Computed values

* trigonal Co₂Ir₂Ru(10-10) (space group P-3m1), thickness t = 6.9 Å: PBEsol calculated energy band gap 0.00 eV
* PdPtTe₃S, Au_Pt defect in a sheet, 1 out of 4: rVV10 DOS within ~0.4 eV of E_F 0.526 states/eV per atom
* monoclinic AuKCl₂(100) (space group C2/m), thickness t = 4.1 Å: r2SCAN γ_surf 0.09 J m-2
* rhombohedral CoRh₄(10-11) (space group R-3m), thickness t = 4.6 Å: PBEsol mean nearest-neighbour (NN) spacing 2.478 angstrom, slab thickness between the outermost nuclei 4.074 angstrom, shortest interatomic distance 2.389 angstrom
* tetragonal NiRu₂Sc₃(110) (space group P4/mmm), thickness t = 4.5 Å: r2SCAN mean nearest-neighbour (NN) spacing 2.575 angstrom, slab thickness between the outermost nuclei 2.359 angstrom, shortest interatomic distance 2.540 angstrom
* tetragonal lithium oxide (space group P4₂/mnm): evGW0@r²SCAN calculated energy band gap 6.11 eV; vs experiment: Li2O (Fm-3m): optical gap 6.6 eV (optical absorption)
* orthorhombic CuAgCa₄N₂(110) (space group Amm2), thickness t = 5.7 Å: r2SCAN mean nearest-neighbour (NN) spacing 2.265 angstrom, slab thickness between the outermost nuclei 4.067 angstrom, shortest interatomic distance 1.878 angstrom
* UBiTe (space group P4/nmm), (100) surface, 4.3 Å film: r2SCAN magnetization M 0.99 μB per atom
* tetragonal zinc silicate(100) (space group I-42m), thickness t = 4.7 Å: PBEsol calculated smallest direct gap 2.872 eV; vs experiment: bulk Zn2SiO4 (willemite, R-3): band gap 5.4 eV
* rhombohedral SnPbSSe(10-10) (space group R-3m), thickness t = 6.0 Å: MACE-MPA-0 (machine-learned potential) γ_surf 0.27 J m-2
* tetragonal ZnNi₄Sc₅ (space group P4/mmm): LDA DOS within ~0.2 eV of E_F 0.729 states/eV per atom
* YbHg2 (space group P6/mmm), (11-20) surface, 9.7 Å film: HSE06 (remark: doubtful) DOS within ~0.2 eV of E_F 0.614 states/eV per atom
* trigonal MoWTa₂C₄ (space group P3m1): PBEsol (remark: without LO-TO splitting) top zone-centre optical mode 732 1/cm
* trirutile nickel tantalate, Ge_Ni defect, 1 out of 4: BEEF-vdW (remark: doubtful: it includes the strain energy of another functional's geometry) substitution energy 0.05 eV
* SrGeSe3 (space group C2/m), (001) surface, 9.4 Å film: r2SCAN conduction band minimum below the vacuum level 3.37 eV
* tetragonal NiRuScSi₂ (space group I-4m2), V_Ni⁰ defect, 25-atom supercell: HSE03 DOS within ~0.4 eV of E_F 0.383 states/eV per atom
* tetragonal Ni₂ZrSi₂ (space group I4/mmm), Al_Ni defect, 1 out of 10: r²SCAN+rVV10 substitution energy 0.85 eV
* orthorhombic Pd₃Ba₂As₃ (space group Immm): r2SCAN DOS within ~0.4 eV of E_F 0.334 states/eV per atom
* cubic IrRuMgGe (space group F-43m): SevenNet-l3i5 (machine-learned potential) formation enthalpy -0.32 eV/atom
* monoclinic Ga₃AlIn₂P₄As₂ (space group C2): HSE06 polycrystalline shear wave velocity 3.140 km s⁻¹, elastic Debye temperature θ_D 365.8 K
* LaSb2 (space group P21/c), (010) surface, 3.6 Å film: PBEsol mean nearest-neighbour (NN) spacing 2.972 angstrom, slab thickness between the outermost nuclei 1.867 angstrom, shortest interatomic distance 2.857 angstrom
* rhombohedral In₄ZnCdO₈ (space group R3m), V_In⁰ defect (4-fold site), 28-atom supercell: r2SCAN mean outward displacement of first-shell atoms from the defect site 0.197 angstrom, maximum change in position of a host atom 0.234 angstrom
* monoclinic Hf₅S₇Se₃ (space group Cm), two-dimensional structure, thickness of 2 layers: r²SCAN+D3(BJ) mean nearest-neighbour (NN) spacing 2.563 angstrom, height difference Δz between the highest and lowest atoms 9.245 angstrom, mean interlayer spacing ⟨d⟩ 6.021 angstrom
* monoclinic Ag₂Ba₂S₂Se(001) (space group C2/m), thickness t = 11.9 Å: r2SCAN calculated energy band gap 1.64 eV